Simulation summary

| Crystal | Symmetry | System | Method | Remark | Result | measured |
|---|---|---|---|---|---|---|
| Mg$_2$NBr | R$\bar{3}$m | - | GLLB-SC | - | calculated E$_g$^dir 4.426 eV | - |
| Sn2PtS4Se2 | C2/m | +1% biaxial strain in the (100) plane | r2SCAN50 | - | calculated E$_g$^dir 3.929 eV | - |
| RhGeO$_4$ | Cmmm | - | DFT (LDA) | - | density of electronic states g(E) within roughly 0.2 eV on either side of the Fermi level 0.476 states/eV per atom | - |
| TiAgCu2 | Fm-3m | - | PET-OMAD-S (machine-learned potential) | - | ΔH$_f$ -0.03 eV/atom | - |
| BaSrMg2Si2 | P4mm | - | optB86b-vdW | - | density of electronic states g(E) within roughly 0.4 eV on either side of the Fermi level 0.156 states/eV per atom | - |
| Co$_2$GaAl | Fm$\bar{3}$m | - | DFT (LDA) | - | min. optical phonon freq. at Γ (imag. as negative) 232.7 cm-1 | - |
| ScZn$_2$SbS$_3$O$_3$ | P1 | - | SCAN+rVV10 | doubtful | electron band mass 1.04 m0 | - |
| HfTi$_3$P$_2$ | I4mm | - | AM05 | - | density of electronic states g(E) within roughly 0.2 eV on either side of the Fermi level 0.542 states/eV per atom | - |
| LiHg$_2$AlSe$_4$ | I$\bar{4}$ | +1% isotropic strain within the (110) plane | DFT-r2SCAN | - | calculated E$_g$^dir 1.283 eV | - |
| MgTiZr$_2$C | P4/mmm | - | DFT-PBEsol | - | in-plane ρλ product 15.02 10⁻¹⁶ Ω m²; out-of-plane (c-axis) ρλ product 13.96 10⁻¹⁶ Ω m²; Poisson's ratio (Voigt–Reuss–Hill average) 0.224; longitudinal wave velocity of the polycrystalline aggregate 7.013 km/s; v$_t$ (polycrystal) 4.182 km/s; elastic-constant Debye temperature T$_D$ 530.2 K | - |
| Li$_6$S$_2$Se | I4/mmm | +1.5% isotropic strain within the (001) plane | TASK | - | calculated E$_g$^dir 5.109 eV | - |
| Sr2CuInO3S | P4/nmm | - | DFT-HSE06 | - | calculated E$_g$^dir 1.998 eV | band gap = 2.29 eV (powder, diffuse reflectance) |